Computed values

Ba2YGaTe5 in Cmc21, on the r2SCAN+rVV10 structure by r2SCAN0 -> calculated least direct gap 1.88 eV [experimental value: band gap = 1.08 eV (powder, diffuse reflectance)]
tetragonal Tl2CdSnSe4 in I-42m, no. 121, r2SCAN+rVV10 optimized structure by DD-r2SCANH with spin-orbit coupling -> calculated least direct gap 1.21 eV [experimental value: band gap = 1.39 eV (optical)]
orthorhombic EuCdGeSe4 in Ama2, no. 40, r2SCAN+rVV10 optimized structure by B3LYP -> calculated least direct gap 1.71 eV [experimental value: band gap = 2.25 eV (orthorhombic)]
CaGeO3 perovskite in Pnma, no. 62 by optB88-vdW -> calculated least direct gap 2.27 eV
2-MnP4 in P-1, on the r2SCAN structure by HSE06 hybrid DFT -> calculated least direct gap 1.69 eV [experimental value: MnP4 (monoclinic 8-layer (8L), C2/c): band gap = 0.28 eV (single crystal, thermal gap, twice the resistivity activation energy, resistivity vs temperature)]
hexagonal RbSc(SeO3)2 in P6_3mc, no. 186, using the r²SCAN-relaxed structure by HSE06 with spin-orbit coupling -> calculated least direct gap 5.95 eV [experimental value: optical gap = 4.9 eV (298 K, UV-vis diffuse reflectance)]
cubic SrF2 in Fm-3m by DFT (PBEsol) -> calculated least direct gap 7.00 eV
PbCl2-type BaBr2 by HSE06 hybrid DFT -> calculated least direct gap 5.54 eV
3R-ZrCl2 in R3m, no. 160 by HSE06+D3 -> calculated least direct gap 2.09 eV
cotunnite-type SnCl2 in Pnma, no. 62, r2SCAN+rVV10 optimized structure by evGW0 -> calculated least direct gap 5.20 eV [experimental value: band gap = 3.9 eV]
half-Heusler LiCdP in F-43m, no. 216 by r2SCANh -> calculated least direct gap 1.58 eV [experimental value: band gap = 1.3 eV (half-Heusler)]
monoclinic SrCrO4 in P2_1/c, no. 14 by LAK -> calculated least direct gap 3.20 eV
chalcopyrite CdSiAs2 in I-42d, no. 122, using the r²SCAN-relaxed structure by G₀W₀@r2SCAN -> calculated least direct gap 1.51 eV [experimental value: band gap = 1.55 eV (chalcopyrite, 298 K, direct)]
tetragonal LaCuOSe in P4/nmm, no. 129 by B3LYP -> calculated least direct gap 2.87 eV [experimental value: band gap = 2.8 eV (direct)]
orthorhombic CsB3O5 in P2_12_12_1, no. 19 by PBE+D3 -> calculated least direct gap 5.57 eV [experimental value: optical gap = 7.42 eV (absorption edge)]
orthorhombic Cs2HgSe2 in Pbam, no. 55 by r2SCAN, corrected for spin-orbit coupling -> calculated least direct gap 2.25 eV [experimental value: optical gap = 3.0 eV (at an unstated temperature, by diffuse reflectance, on a powder)]